Computed values

CaTiH4 (space group No. 166), on the lattice of SrTiH4 | optB88-vdW | density of electronic states g(E) within roughly 0.2 eV on either side of the Fermi level 0.386 states/eV per atom
V6MoFe (space group No. 123) | DFT-HSE06 | density of electronic states g(E) within roughly 0.2 eV on either side of the Fermi level 0.654 states/eV per atom
FePtPd3Ir3 (space group No. 25), on the lattice of FePtPd3Ni3 | GAM | density of electronic states g(E) within roughly 0.2 eV on either side of the Fermi level 1.007 states/eV per atom | spin polarization around the Fermi energy -1.35 % | highest spin moment of any atom 3.105 μ_B
TiTaFeNi (space group No. 216) | DFT-r2SCAN (remark: doubtful) | density of electronic states g(E) within roughly 0.2 eV on either side of the Fermi level 0.875 states/eV per atom | ⟨vF⟩ 3.221 10⁵ m/s | spin polarization around the Fermi energy -5.36 % | Hill shear modulus 59.95 GPa | Hill Young's modulus EH 161.7 GPa | C11 236.0 GPa
Zr4IrRhCo2 (space group No. 38) | DFT-HSE06 | density of electronic states g(E) within roughly 0.2 eV on either side of the Fermi level 0.332 states/eV per atom
Nb2Co3Al (space group No. 123), +1.5% biaxial strain in the (110) plane | optB86b-vdW | density of electronic states g(E) within roughly 0.2 eV on either side of the Fermi level 0.891 states/eV per atom
L21 TaCo2Al, +2% biaxial strain in the (110) plane, other dimensions held | OFR2 | density of electronic states g(E) within roughly 0.2 eV on either side of the Fermi level 0.234 states/eV per atom | ⟨vF⟩ 4.330 10⁵ m/s | spin polarization around the Fermi energy 99.99 % | highest spin moment of any atom 1.068 μ_B | strain energy Es 14.67 meV atom⁻¹ | mean in-plane normal stress in the tension-positive convention 9.503 GPa [experiment: unstrained TaCo2Al (Fm-3m): ordered moment 0.75 μB (for Co)]
Sb2STe2 (space group Imm2), on the lattice of Ga2STe2 | DFT (LDA) | density of electronic states g(E) within roughly 0.2 eV on either side of the Fermi level 0.492 states/eV per atom
CeZnCd (space group No. 194), on the lattice of CeZnIn | DFT-HSE06 | density of electronic states g(E) within roughly 0.2 eV on either side of the Fermi level 0.707 states/eV per atom | spin polarization around the Fermi energy 41.10 % | highest spin moment of any atom 1.083 μ_B
β-MoB (space group No. 63) | AM05 (remark: doubtful: the k-mesh, or the interpolation on it, may be too coarse) | density of electronic states g(E) within roughly 0.2 eV on either side of the Fermi level 0.461 states/eV per atom | ⟨vF⟩ 5.651 10⁵ m/s
La2GaTe (space group No. 166) | DFT (LDA) | density of electronic states g(E) within roughly 0.2 eV on either side of the Fermi level 0.741 states/eV per atom | ⟨vF⟩ 3.092 10⁵ m/s
Sc4AsSe3 (space group Cmmm), +3% uniaxial strain along [010] | DFT-PBEsol | density of electronic states g(E) within roughly 0.2 eV on either side of the Fermi level 0.475 states/eV per atom | strain energy Es 9.494 meV atom⁻¹ | uniaxial tensile stress (negative in compression) 5.107 GPa
CoNi (space group Pmma), at 5 GPa | DFT-HSE06 | density of electronic states g(E) within roughly 0.2 eV on either side of the Fermi level 0.398 states/eV per atom | spin polarization around the Fermi energy -50.49 % | highest spin moment of any atom 2.151 μ_B [experiment: CoNi (alloy, Fm-3m) at ambient pressure: ordered moment 1.8 μB (for Co, neutron diffuse scattering)]
cubic perovskite CaVO3 | AM05+U | density of electronic states g(E) within roughly 0.2 eV on either side of the Fermi level 0.276 states/eV per atom | spin polarization around the Fermi energy 100 % | highest spin moment of any atom 1.098 μ_B
TaTi3C2Ge2 (space group No. 25) | LAK (remark: doubtful: the average over energy may be far from the value at the Fermi level itself, and can even change the other way) | density of electronic states g(E) within roughly 0.2 eV on either side of the Fermi level 0.540 states/eV per atom
SnTe2 (space group No. 186), +3% uniaxial strain along [0001], other dimensions held | DFT (LDA) | density of electronic states g(E) within roughly 0.2 eV on either side of the Fermi level 0.534 states/eV per atom